{"formula": "rhombohedral CuScO₂", "xc": "PBE", "theoretical VBM–CBM gap [eV]": 2.27, "expt.": "optical gap 3.88 eV (3-layer polytype, powder, UV-vis absorption spectra)"}
{"formula": "sodium magnesium phosphide NaMgP", "sg": "P6₃mc", "case": "+1.5% biaxial strain parallel to (0001)", "xc": "PBE+D3(BJ)", "theoretical VBM–CBM gap [eV]": 0.98}
{"formula": "ScSbSeTe2", "case": "sheet, -1% uniaxial strain along a shortest lattice vector", "xc": "HSE06", "remark": "doubtful: the k-points may have missed a band edge, or a crossing of bands", "theoretical VBM–CBM gap [eV]": 1.29}
{"formula": "cadmium chloride CdCl₂", "sg": "R3̄m", "case": "ε_[112̄0] = -1%, uniaxial", "xc": "r²SCAN", "theoretical VBM–CBM gap [eV]": 3.90, "expt.": "unstrained CdCl2 (R-3m): band gap 6.4 eV (single crystal, near-normal-incidence reflectance)"}
{"formula": "lead calcium hafnium oxide PbCaHf₂O₆", "sg": "Pmm2", "case": "pressure: 6 GPa", "xc": "HSE06@PBE", "theoretical VBM–CBM gap [eV]": 4.56}
{"formula": "rubidium thallium fluoride RbTlF₄", "sg": "P4/mbm", "xc": "LAK", "theoretical VBM–CBM gap [eV]": 2.72}
{"formula": "SnPbSSe", "sg": "R3m", "xc": "GW (G0W0@PBE)", "remark": "doubtful: the step to a band edge, which was taken from another method's bands, may not hold here", "theoretical VBM–CBM gap [eV]": 0.00}
{"formula": "BaBrI", "sg": "P3m1", "xc": "GW (G0W0@LDA)", "theoretical VBM–CBM gap [eV]": 5.69, "expt.": "BaBrI (Pnma): band gap 5.58 eV (measured exciton peak)"}
{"formula": "RbF", "sg": "F-43m", "xc": "SCAN", "theoretical VBM–CBM gap [eV]": 5.28, "expt.": "RbF (NaCl structure, Fm-3m): band gap 10.3 eV"}
{"formula": "WMoTe4", "case": "sheet, -1.6% biaxial strain in its plane", "xc": "LDA", "theoretical VBM–CBM gap [eV]": 1.18}
{"formula": "LiNi2InF8", "sg": "I422", "xc": "PBE", "theoretical VBM–CBM gap [eV]": 0.71}
{"formula": "gallium aluminum arsenide GaAl₂As₃", "sg": "P3m1", "xc": "HSE06@PBE", "theoretical VBM–CBM gap [eV]": 1.89}
{"formula": "lead strontium tin oxide PbSrSn₂O₆", "sg": "P6̄m2", "case": "pressure: 1.5 GPa", "xc": "HSE06@PBE", "theoretical VBM–CBM gap [eV]": 4.09}
{"formula": "GaBPSb", "sg": "R3m", "xc": "HSE06@PBE", "theoretical VBM–CBM gap [eV]": 1.27}
{"formula": "NaTlF4", "sg": "R-3m", "xc": "r²SCAN", "theoretical VBM–CBM gap [eV]": 3.44}
{"formula": "HfSiC₂", "sg": "P3m1", "xc": "GW (G0W0@PBE)", "theoretical VBM–CBM gap [eV]": 1.23}
{"formula": "strontium vanadium carbide SrV₂C₂", "sg": "P4mm", "case": "ferromagnetic", "xc": "r²SCAN", "theoretical VBM–CBM gap [eV]": 0.00}
{"formula": "Sn3PbS2Se2", "case": "sheet", "xc": "PBE", "theoretical VBM–CBM gap [eV]": 1.23}
{"formula": "ScSb₃Se₄Te₂", "sg": "R3m", "xc": "PBE+D3(BJ)", "theoretical VBM–CBM gap [eV]": 0.18}
{"formula": "Sc₂Ge₂O₅", "sg": "P3̄m1", "xc": "PBEsol0", "theoretical VBM–CBM gap [eV]": 2.35}
{"formula": "CoFe₂Pt₄Ni₅ intermetallic", "sg": "Pmm2", "xc": "r²SCAN", "theoretical VBM–CBM gap [eV]": 0.00}
{"formula": "potassium scandium copper oxide KSc₂CuO₄", "sg": "C2/m", "case": "pressure: 8 GPa", "xc": "PBEsol", "theoretical VBM–CBM gap [eV]": 2.70}
{"formula": "MoGeSi", "sg": "I4mm", "case": "-1.2% biaxial strain parallel to (110)", "xc": "r2SCAN+rVV10", "theoretical VBM–CBM gap [eV]": 0.00}
{"formula": "ZrSnS4", "sg": "P-4m2", "case": "at 4 GPa", "xc": "LDA", "theoretical VBM–CBM gap [eV]": 0.00}
{"formula": "B₂NP", "sg": "Cm", "case": "+0.75% biaxial strain parallel to (001)", "xc": "HSE06@PBE", "theoretical VBM–CBM gap [eV]": 1.75}
{"formula": "LiNiO₆Br", "sg": "P312", "xc": "GW (G0W0@PBE)", "theoretical VBM–CBM gap [eV]": 2.10}
{"formula": "calcium strontium titanium oxide CaSrTi₂O₆", "sg": "P4mm", "xc": "WC", "theoretical VBM–CBM gap [eV]": 1.80}
{"formula": "HgCdSeTe", "sg": "Pmm2", "case": "-4.5% biaxial strain parallel to (010)", "xc": "HSE06", "theoretical VBM–CBM gap [eV]": 0.46}
{"formula": "Na₂Ta₂O₃S₃", "sg": "R3", "xc": "HSE06", "theoretical VBM–CBM gap [eV]": 1.95}
{"formula": "MgZnHf2O6", "sg": "R3", "xc": "GW (G0W0@PBE)", "theoretical VBM–CBM gap [eV]": 6.18}
{"formula": "magnesium tin oxide MgSn₂O₃", "case": "sheet", "xc": "PBE0@PBE", "theoretical VBM–CBM gap [eV]": 3.89}
{"formula": "Hf₂N₂O", "sg": "Cc", "xc": "PBE", "theoretical VBM–CBM gap [eV]": 2.42}